First-principles data

| compound | symmetry | system | functional | remark | volume [Å^3/atom] | observed |
|---|---|---|---|---|---|---|
| NaHg2GaS4 | P1 | - | PBEsol | - | 24.2 | - |
| In5AsSb4 | R-3m, rhombohedral | at 4 GPa | PBEsol | - | 25.0 | - |
| Ni3Sb | Pm-3m | - | r2SCAN | - | 12.6 | Ni3Sb (Pmmn): volume 13.02 Å³/atom (diffraction) |
| Zr4PtIn2Ga | P4/mmm | - | PET-MAD-S 1.6 (machine-learned potential) | - | 20.3 | - |
| ScGa3Al3Sb7 | R3m, rhombohedral | - | PET-OMat-S+D3(BJ) (machine-learned potential) | - | 29.7 | - |
| AgZnPO4 (silver zinc phosphate) | I-4, tetragonal | - | r2SCAN | - | 13.5 | AgZnPO4 (P21/c): volume 14.08 Å³/atom (296 K, diffraction) |
| TiIn2AlO6 | R3, rhombohedral | -2% biaxial strain in the (0001) plane | MACE-MPA-0 (machine-learned potential) | - | 11.0 | - |
| V3NbAl2N2 | P3m1, trigonal | - | PBEsol | - | 12.0 | - |
| chalcopyrite AgAlSe2 | I-42d | -1% biaxial strain in the (001) plane | AM05 | - | 24.1 | unstrained AgAlSe2 (I-42d): volume 23.83 Å³/atom (diffraction) |
| IrTeBr | R3m, rhombohedral | - | r²SCAN+rVV10 | - | 25.9 | - |
| Hf7Ga2O6 | C2/m, monoclinic | - | PBEsol | - | 13.9 | - |
| MgCu2SiTe4 | Amm2, orthorhombic | - | r2SCAN | - | 28.0 | - |
| TaTi5O12 | C2/m | - | PBEsol | - | 10.6 | - |
| Ta2MoGe2Si4 | C2, monoclinic | at 3 GPa | PBEsol | - | 14.3 | - |
| W3Se4 | P63/m, hexagonal | - | vdW-DF-cx | - | 20.5 | - |
| Pb3CdSeTe3 | Cm, monoclinic | at 2 GPa | PET-OMat-S (machine-learned potential) | - | 31.0 | - |
| C10H10F4N2Zn | P21/c, monoclinic | - | r²SCAN+D3(BJ)-ATM | - | 9.5 | - |
| Cu4PbSiS4Se2 | Cm, monoclinic | -2.4% biaxial strain in the (001) plane | r2SCAN | - | 19.8 | - |
| CaMnO3 (calcium manganite) | Pm-3m, cubic | - | HSE12s | not the ground state | 10.1 | - |
| GaB4AsSb4 | Cm, monoclinic | -1.2% biaxial strain in the (001) plane | PBEsol | - | 18.4 | - |
| Nb2W3Pt | Cmmm, orthorhombic | - | SevenNet-l3i5 (machine-learned potential) | - | 16.6 | - |
| YPdGa | P-62m, hexagonal | - | PBEsol | - | 19.0 | - |
| MgSn3 | Pm-3m, cubic | - | PBEsol | - | 24.9 | - |
| In2Al5N6As | R3m, rhombohedral | - | r2SCAN | - | 13.2 | - |
| Ag2ZnSiS4 | Pc | - | HSE06 | - | 21.1 | - |
| HfTi3O8 | Immm | - | r2SCAN | - | 10.9 | - |
| MnCr6Ga6 | Immm, orthorhombic | - | PET-OMat-S (machine-learned potential) | - | 14.2 | - |
| SrMg2Ag4 | I4/mmm | - | r2SCAN | - | 21.3 | - |
| EuSnSeTe | I-4m2, tetragonal | - | PBEsol | - | 29.7 | - |
| Pb4Sn2Se5Te | P3m1 | at 6 GPa | optB88-vdW | - | 27.8 | - |
| CaPbSn2Te4 | P2/m | - | r2SCAN | - | 33.4 | - |
| Ba3Sr2Nb4O15 | P3m1 | - | r2SCAN | - | 14.0 | - |